Calculated properties

1. HgGaO<sub>2</sub> (space group No. 99): PBE+D3(BJ) formation enthalpy -0.6 eV per atom
2. BaMn3O7 (space group Pmmn): PBE+U formation enthalpy -1.9 eV per atom
3. Na<sub>2</sub>TaNbO<sub>6</sub> (space group No. 146): GGA-PBEsol formation enthalpy -2.7 eV per atom
4. HfTiO4 (space group Pmmn): SCAN (remark: doubtful: it includes the strain energy of another functional's geometry) formation enthalpy -3.6 eV per atom; vs experiment: HfTiO4 (orthorhombic alpha-PbO2 type, disordered, Pbcn): formation enthalpy -2034 kJ/mol (powder, 298 K, oxide-melt solution calorimetry with tabulated oxide enthalpies)
5. Li<sub>2</sub>TaNbO<sub>6</sub> (space group No. 123): MACE-MPA-0 (machine-learned potential) formation enthalpy -2.6 eV per atom
6. Al<sub>2</sub>SiO<sub>5</sub> (space group No. 15): DFT-LDA (remark: doubtful: it includes the strain energy of another functional's geometry) formation enthalpy -3.2 eV per atom; vs experiment: Al2SiO5 (sillimanite, Pnma): formation enthalpy -618.4 kcal/mol (298 K)
7. LuNi<sub>5</sub> (space group No. 191): SevenNet-l3i5 (machine-learned potential) formation enthalpy -0.4 eV per atom
8. PtCo7Si4 (space group Pmm2): GGA-PBE (remark: doubtful: it includes the strain energy of another functional's geometry) formation enthalpy -0.3 eV per atom
9. Pd2GeSi (space group Pmc21): r²SCAN (remark: doubtful: it includes the strain energy of another functional's geometry) formation enthalpy -0.5 eV per atom
10. Ge<sub>3</sub>N<sub>2</sub> (space group No. 160): GGA-PBEsol formation enthalpy 0.3 eV per atom
11. ScFe<sub>3</sub>O<sub>6</sub> (space group No. 146): GGA-PBE formation enthalpy -1.8 eV per atom
12. In<sub>2</sub>AlGaS<sub>6</sub> (space group No. 146): GGA-PBE formation enthalpy -0.6 eV per atom
13. InB<sub>3</sub>N<sub>4</sub> (space group No. 25): SevenNet-0 (machine-learned potential) (remark: doubtful: it includes the strain energy of another functional's geometry) formation enthalpy -0.2 eV per atom
14. BaPbNb2O6 (space group P4/mmm): GGA-PBE (remark: doubtful: it includes the strain energy of another functional's geometry) formation enthalpy -2.4 eV per atom
15. Sr<sub>2</sub>ZrTiO<sub>6</sub> (space group No. 87): GGA-PBE formation enthalpy -3.2 eV per atom
16. Cu<sub>3</sub>As (space group No. 194): GGA-PBEsol formation enthalpy 0.1 eV per atom; vs experiment: Cu3As (phase not stated): formation enthalpy -11.715 kJ/mol (298.15 K)
17. GeSn<sub>2</sub>SiO<sub>8</sub> (space group No. 12): MACE-MPA-0 (machine-learned potential) formation enthalpy -2.0 eV per atom
18. Ta<sub>3</sub>TiSi<sub>4</sub> (space group No. 221): PET-OMat-S (machine-learned potential) formation enthalpy -0.2 eV per atom
19. W<sub>4</sub>Se<sub>7</sub>S (space group No. 8): PBE+D3(BJ) formation enthalpy -0.6 eV per atom
20. SbAlPAs (space group No. 156): PBE+D3 (remark: doubtful: it includes the strain energy of another functional's geometry) formation enthalpy -0.1 eV per atom
21. La<sub>2</sub>VMoN<sub>4</sub> (space group No. 187): GGA-PBE formation enthalpy -0.8 eV per atom
22. LaLuF<sub>6</sub> (space group No. 10): GGA-PBE formation enthalpy -4.1 eV per atom
23. Cd<sub>2</sub>OFCl (space group No. 67): GGA-PBE formation enthalpy -1.3 eV per atom
24. TiTaCN (space group No. 160): r²SCAN (remark: doubtful: it includes the strain energy of another functional's geometry) formation enthalpy -1.3 eV per atom
25. AuInSn (space group No. 8): DFT-LDA formation enthalpy -0.2 eV per atom
26. Cd<sub>3</sub>Sb<sub>2</sub> (space group No. 224): GGA-PBE formation enthalpy 0.2 eV per atom; vs experiment: Cd3Sb2 (phase not stated): formation enthalpy -0.0347 eV/atom
27. WCrAl<sub>10</sub> (space group No. 149): SevenNet-l3i5 (machine-learned potential) formation enthalpy -0.2 eV per atom
28. VPBr (space group No. 187): PBE+D3(BJ) formation enthalpy -0.3 eV per atom
29. GaVSe<sub>4</sub> (space group No. 65): GGA-PBEsol formation enthalpy -0.3 eV per atom
30. CsO<sub>3</sub>Cl (space group No. 11): DFT-LDA formation enthalpy -1.0 eV per atom; vs experiment: CsO3Cl (R3m): formation enthalpy -411.7 kJ/mol (298.15 K)
31. Fe5Pt2Ni4Ag (space group Pmm2): vdW-DF2 (remark: doubtful: it includes the strain energy of another functional's geometry) formation enthalpy 0.1 eV per atom
32. CdGePCl (space group No. 156): optB88-vdW (remark: doubtful: it includes the strain energy of another functional's geometry) formation enthalpy -0.1 eV per atom